Within PBE+D4, Al2 Ga1 In1 N4 in No. 8 is found to have a calculated band gap of 1.67 eV.
B4 MgO (in the unit cell of ZnO) was studied in HSEsol, where its calculated band gap equals 5.21 eV. When unstrained MgO (magnesia, Fm-3m) is measured, the band gap is 7.8 eV.
C15 Laves phase BaPd<sub>2</sub> was studied in PBEsol (remark: doubtful), where its DOS near E<sub>F</sub> (about ±0.2 eV) equals 0.234 states/eV per atom.
Al3InN4 in Pm-3m (at 3 GPa) was studied in r²SCAN, where its calculated band gap equals 2.81 eV.
Within r²SCAN, a 2D slab of NbSeTe is found to have a DOS near E<sub>F</sub> (about ±0.2 eV) of 0.676 states/eV per atom.
CdI2-type HfS<sub>2</sub> (+1% equibiaxial strain in (0001)) was studied in HSE06, where its calculated band gap equals 1.67 eV. In experiments on unstrained HfS2 (P-3m1), the band gap is 1.9 eV.
orthorhombic Zr<sub>2</sub>CoNiIn in Cmmm, No. 65 was studied in PBEsol, where its atomic volume equals 16.6 A^3/atom.
Within PBE, a 2D slab of VReSe<sub>2</sub>S<sub>2</sub> (uniaxial ΔL/L<sub>0</sub> = -1% along the in-plane direction orthogonal to a shortest lattice vector) (remark: doubtful) is found to have an IP of 5.35 eV.
BiVS4 in P2/m (+3% biaxial strain in the (100) plane, other dimensions held) was studied in PBE+D3(BJ) (remark: doubtful), where its highest spin magnetic moment among all atomic sites equals 0.344 μB.
3R-CaSi2 in R-3m (+2.4% biaxial strain in the (0001) plane) was studied in PBE, where its atomic volume equals 23.4 A^3/atom. In experiments on unstrained CaSi2 (P-3m1), the volume is 22.25 Å³/atom (diffraction).
trigonal Ta<sub>2</sub>NbGe<sub>3</sub> in P-3m1, No. 164 was studied in PBEsol (remark: without LO-TO splitting), where its highest phonon wavenumber at q = 0 (without LO–TO splitting) equals 255 cm⁻¹.
Within PBE+D3(BJ), β-TiCl3 in P63/mcm (on the lattice of ZrCl3) is found to have a magnetic moment of 0.04 Bohr magnetons per atom.
tetragonal PbF<sub>4</sub> in I4/mmm, No. 139 (at 2 GPa) was studied in optB88-vdW, where its calculated smallest valence-to-conduction band gap at the same k-point equals 2.194 eV.
Fe2As in P4/nmm (spins ferromagnetic) was studied in SCAN, where its DOS near E<sub>F</sub> (about ±0.2 eV) equals 0.725 states/eV per atom, its spin polarization ratio near the Fermi energy equals -26.40 % and its highest spin magnetic moment among all atomic sites equals 2.718 μB. In the lab, Fe2As (Cu2Sb type, P4/nmm) shows an ordered moment of 1.28 μB (for Fe, M(I) site).
cubic Li<sub>2</sub>AuSn in F-43m, No. 216 (in the unit cell of Li<sub>2</sub>AuGe) was studied in PBEsol, where its mean NN distance equals 2.661 angstrom and its average nearest-neighbor distance at the 8-coordinate Sn site equals 2.661 angstrom.
cubic CuO in F-43m, No. 216 was studied in PBEsol, where its DOS near E<sub>F</sub> (about ±0.2 eV) equals 1.138 states/eV per atom and its mean Fermi speed equals 2.850 10⁵ m/s.